| Crystal | Symmetry | measured | Functional | Remark | Enthalpy of formation [eV atom⁻¹] |
|---|---|---|---|---|---|
| sodium bifluoride (NaHF2) | #166 | formation enthalpy = -2.385 eV/atom (298.15 K, evaluated thermochemical table) | GGA-PBEsol | - | -2.29 |
| BaO4Ru | #141 | - | LDA | doubtful: it includes the strain energy of another functional's geometry | -1.85 |